compound & space group & system & experiment & theory & remark & result \\
\hline
C15 TaV2 & Fd-3m, No. 227 & Ca(Ta) center, site fraction 1/8 & - & HSE & - & substitution energy 4.57 eV \\
Na2CdTiO4(100) surface & I-4, No. 82 & t_film = 5.1 Å & - & r²SCAN & - & E_surf 0.78 J/m2 \\
AgBSe2 & P-1, No. 2 & 2D slab, 2L & - & rVV10 & - & cleavage energy E_cl 0.29 J/m2 \\
AgAl & C2/m, No. 12 & - & - & GGA-PBEsol & - & electronic density of states near the Fermi level (within about 0.2 eV) 0.263 states/eV per atom \\
Ni2Ge3O8 & C2/m, No. 12 & - & - & HSE & - & cell parameter a 9.636 Å; b-axis length 5.693 Å; lattice constant c 4.887 Å; mass per unit volume 5.795 g/cm3; mean nearest-neighbour distance 1.883 Å; lattice parameter β (conventional cell) 98.03 degrees \\
HfWO4(100) surface & Cmmm, No. 65 & t_film = 6.8 Å & - & GGA-PBEsol & - & electronic density of states near the Fermi level (within about 0.2 eV) 0.358 states/eV per atom \\
Rh3Ga2Al2 & R-3m, No. 166 & Pb(Al) center, site fraction 1/8 & - & r2SCAN+SOC & doubtful: it includes the strain energy of another functional's geometry & substitution energy 2.74 eV \\
two-layer pseudowollastonite (CaSiO3) & - & Mg(Ca) center (site 2 of 2), site fraction 1/6 & - & HSE & - & calculated largest gap near E_F 6.367 eV; calculated E_LUMO − E_HOMO 6.367 eV \\
TiMn2Sb & Fm-3m & (110) surface, 8.5 Å film & - & GGA-PBEsol & doubtful & electronic density of states near the Fermi level (within about 0.2 eV) 0.809 states/eV per atom; spin polarisation in the vicinity of the Fermi level -40.91 %; largest on-site spin moment 2.175 μB \\
LaPd3In2 & P6_3/mmc, No. 194 & La(i)[0] center, 36-atom supercell, referenced to the pure elements & - & GGA-PBEsol & doubtful & E_form 2.13 eV \\
Na3Ca2BiO6 & Fddd & (001) surface, 5.0 Å film & - & HSE & - & calculated energy band gap 2.89 eV \\
ordered Zr0.5Ti0.5O2(100) surface & P-42_1m, No. 113 & t_film = 11.8 Å & bulk Zr0.5Ti0.5O2 (alloy, Pbcn): band gap 3.65 eV (diffuse reflectance at room temperature) & HSE & - & calculated lowest direct bandgap 4.262 eV \\
ordered Mg0.5Hg0.5I & P6_3/mmc, No. 194 & V(I)[0] center, 32-atom supercell, referenced to the pure elements & - & DFT-LDA & doubtful: it includes the strain energy of another functional's geometry & E_form 3.64 eV \\
Pd2AuSn4(10-11) surface & R-3m, No. 166 & t_film = 11.2 Å & - & r2SCAN+SOC & - & workfunction 4.42 eV \\
MoIr(110) surface & P4/mmm, No. 123 & t_film = 7.7 Å & - & LDA (VWN) & - & electronic density of states near the Fermi level (within about 0.2 eV) 1.048 states/eV per atom \\
ZrPd6Ga & P4/mmm, No. 123 & Pd(Ga)[0] center, 32-atom supercell, referenced to the pure elements & - & GGA-PBEsol & - & E_form 2.30 eV \\